At the DFT (r2SCAN) level, BaNiP (Pnma) shows a volume of 22.9 Å³ per atom.
At the r2SCAN+rVV10 level, BaDyCuTe3 (Cmcm) shows a volume of 30.7 Å³ per atom.
At the DFT (r2SCAN) level, Na4MoO5 (P-1) shows a volume of 11.9 Å³ per atom.
According to DFT (PBE), ThNi (P21/m) has a volume of 21.6 Å³ per atom. When ThNi (Pnma) is measured, the volume is 21.61 Å³/atom (diffraction).
At the DFT (r2SCAN) level, BaSn3O4 (P-62c) shows a volume of 19.5 Å³ per atom.
According to DFT (r2SCAN), NiCu3Al7 (R3m) has a volume of 15.0 Å³ per atom.
At the r2SCAN+rVV10 level, Zr3S4 (I4/mmm) shows a volume of 19.3 Å³ per atom.
According to DFT (r2SCAN), Cu2ZnSc2S5 (R3m) has a volume of 18.4 Å³ per atom.
According to r2SCAN+rVV10, Na2BeH4 (P21/m) has a volume of 11.4 Å³ per atom.
At the DFT (PBE) level, AcPd2In3 (Cmcm) shows a volume of 23.7 Å³ per atom.
At the DFT (r2SCAN) level, CaCu5-type YCu5 shows a volume of 14.5 Å³ per atom. Measurements on YCu5 (P6/mmm) find a volume of 14.76 Å³/atom (diffraction).
According to DFT (r2SCAN), ThP2S6 (P42/m) has a volume of 27.1 Å³ per atom.